Simulation summary

r2SCAN gives MoYBO₆ (space group P2₁, monoclinic) a modulus of rigidity (G) of 30 GPa and a modulus of elasticity in tension of 84 GPa.

Measurements on Zr2Ba3S7 (P42/mnm) find a Young's modulus of 69 GPa (nanoindentation of a single crystal). r²SCAN+rVV10 gives Ruddlesden-Popper Zr₂Ba₃S₇ (space group P4₂/mnm, tetragonal) a modulus of rigidity (G) of 24 GPa and a modulus of elasticity in tension of 65 GPa.

r2SCAN predicts that Fe4Sb (space group I4/mmm) has a modulus of rigidity (G) of 48 GPa and a modulus of elasticity in tension of 129 GPa.

r²SCAN+rVV10 predicts that Fr4Sr3CaBi4 (space group P4/nmm) has a modulus of rigidity (G) of 7 GPa and a modulus of elasticity in tension of 19 GPa.

PBEsol predicts that MnMoTi₂ (space group Fm3̄m, cubic) has a modulus of rigidity (G) of 34 GPa and a modulus of elasticity in tension of 95 GPa.

r2SCAN predicts that Nb₄Sr₃O₁₂ (space group Im3̄, cubic) has a modulus of rigidity (G) of 106 GPa and a modulus of elasticity in tension of 266 GPa.

As measured, HgSe (F-43m) has a shear modulus of 14.8 GPa (isotropic average of measured elastic constants). r²SCAN+rVV10 gives HgSe (space group Pnma) a modulus of rigidity (G) of 10 GPa and a modulus of elasticity in tension of 26 GPa.

r2SCAN gives Hf₃GeO₈ (space group I4̄2m, tetragonal) a modulus of rigidity (G) of 53.7 GPa and a modulus of elasticity in tension of 149 GPa.